Simulation summary

(10-10) Mg2Sn3O8 surface (P63mc, hexagonal); r2SCAN meta-GGA; ionization potential: 7.09 eV
ZrMo2O8 (P-3m1), (0001) surface; r2SCAN+rVV10; ionization potential: 9.16 eV
cubic BaZrO3 (Pm-3m), (411) surface; r2SCAN meta-GGA; ionization potential: 5.49 eV
(001) GaCrO3 surface (P21/m, monoclinic); r2SCAN+U+rVV10; ionization potential: 6.37 eV
Ca2Ga2O5 (Ima2), (010) surface; r2SCAN+rVV10; ionization potential: 6.29 eV
(0001) Li2HfN2 surface (P-3m1, trigonal); r2SCAN meta-GGA; ionization potential: 2.30 eV
(111) BiInO4 surface (P2/c, monoclinic); r2SCAN meta-GGA; ionization potential: 6.14 eV
(150) Mg5Se4S surface (Cmc21, orthorhombic); r2SCAN meta-GGA; ionization potential: 6.45 eV
(001) Mg2HgZn2Se5 surface (I-4m2, tetragonal); r2SCAN+rVV10; ionization potential: 6.15 eV
ZnSiSb2 (I-42d), (101) surface; r2SCAN meta-GGA; ionization potential: 4.58 eV
AgZn2BO4 (Pmn21), (010) surface; r2SCAN+rVV10; ionization potential: 5.64 eV
Sr4PtO6 (R-3c), (11-20) surface; r2SCAN+rVV10; ionization potential: 3.30 eV
(101) CsSrP surface (Pnma, orthorhombic); r2SCAN meta-GGA; ionization potential: 1.88 eV
(100) CaMgSi surface (Pnma, orthorhombic); r2SCAN+rVV10; ionization potential: 2.15 eV
LuCuO3 (Pnma), (100) surface; r2SCAN meta-GGA; ionization potential: 6.22 eV
SrBeSbH (P3m1), (11-20) surface; r2SCAN+rVV10; ionization potential: 4.38 eV
(010) Ba2TaN3 surface (C2/c, monoclinic); r2SCAN meta-GGA; ionization potential: 2.21 eV
(102) Cd3ZnS4 surface (I-42m, tetragonal); r2SCAN+rVV10; ionization potential: 6.28 eV
CdBeS2 (Pna21), (010) surface; r2SCAN meta-GGA; ionization potential: 6.53 eV
(10-2) LaSeS surface (P21/c, monoclinic); r2SCAN meta-GGA; ionization potential: 5.45 eV
(11-20) CdS surface (P63mc, hexagonal); r2SCAN+rVV10; ionization potential: 6.25 eV [measured: CdS (phase not stated): ionisation energy 7.26 eV (photothreshold)]
LaSi2P6 (Cmc21), (010) surface; r2SCAN meta-GGA; ionization potential: 4.99 eV
Mg2NbN3 (C2/c), (13-3) surface; r2SCAN meta-GGA; ionization potential: 4.51 eV
(01-15) rhombohedral Sb2Se3 surface; r2SCAN+D4; ionization potential: 4.55 eV [measured: Sb2Se3 (orthorhombic, Pbnm setting, Pnma): ionisation energy 5.13 eV ((100) face, XPS valence band edge and secondary electron cut-off)]
(021) MgGeO3 surface (Pbca, orthorhombic); r2SCAN meta-GGA; ionization potential: 7.30 eV
(10-2) In2ThSe3 surface (P21/m, monoclinic); r2SCAN+rVV10; ionization potential: 4.83 eV
(11-21) ErCu3Se3 surface (P-31m, trigonal); r2SCAN meta-GGA (remark: 4f levels left out); ionization potential: 4.59 eV
(010) TiSe5 surface (Cmcm, orthorhombic); r2SCAN+D4; ionization potential: 4.87 eV
(011) Mg11Mn2O13 surface (Immm, orthorhombic); r2SCAN meta-GGA; ionization potential: 3.41 eV
(10-14) CaVO2 surface (R-3m, rhombohedral); r2SCAN meta-GGA; ionization potential: 1.52 eV
(011) PbAs2O4 surface (P21/c, monoclinic); r2SCAN meta-GGA; ionization potential: 5.77 eV
(110) chalcopyrite ZnGeAs2 surface; r2SCAN meta-GGA; ionization potential: 5.18 eV